Computed values

When AlSr2NbO6 (#123) (P4/mmm chemical order, 33% hetero-pairs) is calculated with r2SCAN meta-GGA, the lattice constant a is 3.932 Å, the lattice constant c is 7.792 Å, the density is 5.392 g/cm³ and the mean distance to the nearest neighbour is 2.084 Å.

In the lab, unstrained BaAlGeH (P3m1) shows a = 4.345, c = 5.216 Å (300 K, diffraction). We ran DFT (PBEsol) on BaAlGeH (#156) (+1% [0001] uniaxial strain) and found that its lattice constant a is 4.321 Å, its lattice constant c is 5.140 Å, its density is 4.753 g/cm³, its mean distance to the nearest neighbour is 2.149 Å, its shortest distance from Ge to its first shell of neighbours is 2.534 Å and its longest distance from Ge to its first shell of neighbours is 2.534 Å.

We ran r2SCAN meta-GGA on CuSn2Sb3 (#9) (at a pressure of 1 GPa) and found that its lattice constant a is 7.717 Å, its lattice constant b is 13.34 Å, its lattice constant c is 7.708 Å, its density is 5.923 g/cm³, its mean distance to the nearest neighbour is 2.620 Å and its shortest distance from Sb to its first shell of neighbours is 2.511 Å.

When ZnGaAlS4 (#82) (at a pressure of 2 GPa) is calculated with r2SCAN meta-GGA, the lattice constant a is 5.233 Å, the lattice constant c is 10.28 Å, the density is 3.424 g/cm³, the mean distance to the nearest neighbour is 2.262 Å, the shortest distance from S to its first shell of neighbours is 2.248 Å and the longest distance from S to its first shell of neighbours is 2.322 Å.

When CuInSn2O6 (#146) (-2% [11-20] uniaxial strain) is calculated with r2SCAN meta-GGA, the lattice constant a is 5.412 Å, the lattice constant c is 14.83 Å, the density is 6.876 g/cm³, the mean distance to the nearest neighbour is 2.038 Å, the shortest distance from In to its first shell of neighbours is 2.128 Å and the longest distance from In to its first shell of neighbours is 2.288 Å.

We ran r2SCAN+D3(BJ) on C12H12S4 (#14) (at a pressure of 3 GPa) and found that its lattice constant a is 5.965 Å, its lattice constant b is 13.12 Å, its lattice constant c is 12.58 Å, its density is 1.922 g/cm³, its mean distance to the nearest neighbour is 1.236 Å and its shortest distance from S to its first shell of neighbours is 1.731 Å.

When Ge2Sb2Se5 (#8) (+1% [100] uniaxial strain) is calculated with r2SCAN meta-GGA, the lattice constant a is 12.86 Å and the lattice constant b is 5.707 Å.

We ran r2SCAN meta-GGA on niobium monotelluride (#194) ((11-20)-plane biaxial strain: +2%) and found that its lattice constant a is 4.587 Å, its lattice constant c is 5.380 Å, its density is 7.627 g/cm³, its mean distance to the nearest neighbour is 2.813 Å, its shortest distance from Nb to its first shell of neighbours is 2.690 Å and its longest distance from Nb to its first shell of neighbours is 2.970 Å.